First-principles data

CdI6Pb2 (C2/m) | r2SCAN+rVV10 | formation energy: -0.99 eV/atom
Se4SnSr3 (Pm-3m) | LDA | bulk modulus: 51 GPa
Bi4MnRu (P2/m) | r²SCAN (remark: not the ground state; doubtful) | volume: 25.9 Å³/atom
H2Se2Sr (C2/m) | rVV10 | highest zone-centre vibration of the computed cell: 2278 cm⁻¹
AgBa4Li3Sb4 (Imm2) | r²SCAN (remark: doubtful) | static dielectric constant: 19.4
AlInNSb (P3m1) | BLYP | formation energy: -0.07 eV/atom
AlIrTa (I4mm) | PET-OMat-S (machine-learned potential) | formation energy: -0.62 eV/atom
MgNaAgSnS4 (I-4) | DD-RSH-CAM | calculated band gap: 3.33 eV
Mg3Ni2Cu (Cmmm) | r2SCAN+rVV10 | formation energy: -0.05 eV/atom
Ge2BiGaTe5 (Cm) | GGA-PBEsol (remark: without LO-TO splitting) | highest zone-center phonon: 192 cm-1
K5ORbTe2 (I4mm) | MS0 | formation energy: -1.10 eV/atom
Fe2GaMoN (P4/mmm) | r2SCAN+rVV10 | magnetic moment: 0.81 μB/atom
CaOSrTe (P6_3mc) | HISS | calculated band gap: 2.55 eV
Ni2Si2Y (I4/mmm), -1% biaxial strain in the (110) plane | OFR2 | volume: 14.5 Å³/atom [lab value: unstrained Ni2Si2Y (I4/mmm): volume 14.97 Å³/atom (diffraction)]
LuO2 (P-1) | GGA-PBEsol | density of states within about 0.2 eV of the Fermi level: 0.454 states/eV per atom
PtRhTi (Imm2) | r2SCAN+SOC | formation energy: -0.74 eV/atom
Al5Rh3 (Cmm2) | WC | density of states within about 0.2 eV of the Fermi level: 0.412 states/eV per atom
ordered Cd0.25Hg0.75Te (I-42m) | r²SCAN | shear modulus (Hill average): 13.74 GPa | Young's modulus (Hill average): 37.00 GPa | elastic constant C11: 50.57 GPa | elastic constant C12: 34.80 GPa | elastic constant C13: 34.84 GPa | elastic constant C33: 50.70 GPa
Al5Rh4Ru (P4/m) | GGA-PBEsol (remark: without LO-TO splitting) | highest zone-center phonon: 386 cm-1
CuGe3NiO8 (Cm), -2.25% biaxial strain in the (100) plane, other dimensions held | HSE06 | lowest optical phonon at the zone centre (negative if imaginary): 167.1 cm⁻¹
NiPt3W (Cm) | PET-OMat-S (machine-learned potential) | volume: 14.7 Å³/atom
Ge2S3 (R-3m) | r2SCAN+rVV10 | lattice constant a: 3.554 Å | lattice constant c: 26.36 Å | density: 4.172 g/cm³ | mean distance to the nearest neighbour: 2.459 Å
Al2N2TaTi3 (P3m1) | LDA (remark: doubtful: it includes the strain energy of another functional's geometry) | formation energy: -1.29 eV/atom
NbZr5 (C2/m) | r²SCAN | mean distance from the Nb site to its 8 nearest neighbours: 2.929 Å
N3TaTi2 (I4/mmm) | SOGGA | formation energy: -1.69 eV/atom
SeZr (Pnma), on the lattice of TiSe | HSE06 | calculated band gap: 0.00 eV
ordered Sc0.25Ga0.25Al0.5N (Cmmm), +2.4% uniaxial strain along [100], other dimensions held | PET-OMat-S (machine-learned potential) | energy relative to the unstrained cell: 7.401 meV/atom | uniaxial stress, positive in tension: 10.03 GPa
F6HgNaRb (P312) | HSE06 | calculated band gap: 0.00 eV
Ga2Pt2ScZn2 (R-3m) | HSE12s | calculated band gap: 0.00 eV
LaO6PtSb (P312) | GGA-PBEsol | static dielectric constant: 13.9
ordered InP0.6As0.2Sb0.2 (R3m) | HSE06 | calculated band gap: 0.00 eV
zinc monoarsenide (P-1) | HSE06 (remark: doubtful: it includes the strain energy of another functional's geometry) | formation energy: -0.20 eV/atom